infinite-layer CaCoO₂ (No. 123), +1% uniaxial strain along [100]; DFT (PBEsol); volume 11.3 Å^3/atom
YCd₃ (No. 225), at 3 GPa; SevenNet-l3i5 (machine-learned potential); volume 22.3 Å^3/atom; vs measured: YCd3 (Fm-3m) at ambient pressure: volume 25.45 Å³/atom (diffraction)
Ca₂NiWO₆ (No. 87); r2SCAN meta-GGA; volume 11.5 Å^3/atom; vs measured: Ca2NiWO6 (P21/c): volume 11.50 Å³/atom (diffraction)
cubic CaRuO₃ (No. 221); DFT-LDA; D(E) averaged from about 0.2 eV below to about 0.2 eV above E_F 0.712 states/eV per atom; spin polarisation in the vicinity of the Fermi level 13.37 %; largest local magnetic moment (spin contribution) 0.753 μB
Sr2HfRuO6 (I4/m), +2% biaxial strain in the (001) plane; DFT (PBEsol); strain along the (001) plane normal -1.002 %
Nb5Ge3 (I4/mcm); DFT (PBE); D(E) averaged from about 0.4 eV below to about 0.4 eV above E_F 0.575 states/eV per atom
TaVMoO₈ (No. 8), at 10 GPa; DFT (PBEsol); hole effective mass m_h* harmonically averaged over directions 2.057 mₑ
NbSi₂ (No. 139), on the lattice of MoSi2; PET-MAD-S 1.6 (machine-learned potential); lowest zone-center optical phonon frequency (negative if imaginary) 328.1 1/cm
LaSiGeTaO₈ (No. 119), +1.5% biaxial strain in the (100) plane; HSE06@PBE; theoretical minimum direct energy gap 4.939 eV
RuAl₂ (No. 164); r2SCAN meta-GGA; volume 14.8 Å^3/atom
Pd; MEAM (force field); volume 14.7 Å^3/atom; vs measured: volume 14.75 Å³/atom (diffraction)
SnSiGe2 (R3m); DFT (PBE); relative energy vs. the P3m1 ordering with 33% heteroatomic pairs 0.673 meV per atom
CdZnS₂ (No. 46); MACE-MPA-0 (machine-learned potential); relative energy E_rel (reference: P4̄m2 ordering) 7.839 meV per atom
CaCN2 (R-3m), -0.5% biaxial strain in the (0001) plane; DFT (PBEsol); ε(0) 8.0
SbBr₃ (No. 12); PBE+D3(BJ); theoretical VBM–CBM gap 2.18 eV
W₂Mo₂SeTe₇ (No. 156); rev-vdW-DF2 (remark: doubtful); average electron effective mass 0.49 mₑ
CuAu-ordered Ga₂PAs (No. 115), +1% biaxial strain in the (001) plane; GFN1-xTB (tight binding); volume 23.4 Å^3/atom
Mn₂FeNi (No. 10), -0.8% biaxial strain in the (001) plane; MEAM (force field); energy difference ΔE with respect to the unstrained lattice 1.328 meV per atom; ⟨σ_∥⟩ (tension positive) -2.263 GPa
SnSi3C4 (Amm2), +3% uniaxial strain along [001]; PET-OMat-S (machine-learned potential); volume 12.1 Å^3/atom
B8 AlP, +1% biaxial strain in the (0001) plane; DFT-LDA; lowest zone-center optical phonon frequency (negative if imaginary) 182.0 1/cm
YTiAl2O6 (R3); LAK; total magnetic moment per atom 0.10 Bohr magnetons per atom
Cs₂LiAlH₆ (No. 225); SevenNet-l3i5 (machine-learned potential); C11 22.28 GPa; C12 23.61 GPa; C44 25.30 GPa
GaAlAsP (No. 8), +1.5% uniaxial strain along [100]; r2SCAN meta-GGA; theoretical minimum direct energy gap 1.942 eV
CuInO₂ (No. 99); DFT-LDA (remark: doubtful: it includes the strain energy of another functional's geometry); ΔE_f -0.99 eV atom⁻¹